At the r2SCAN+U level, CrTaO₄ [#109] shows a calculated band gap of 2.64 eV. Measurements on CrTaO4 (alloy, P42/mnm) find a band gap of 2.82 eV (UV-vis diffuse reflectance). At the r2SCAN+rVV10 level, Mo5NiP2 [C2] shows a volume of 13.8 Å³ per atom.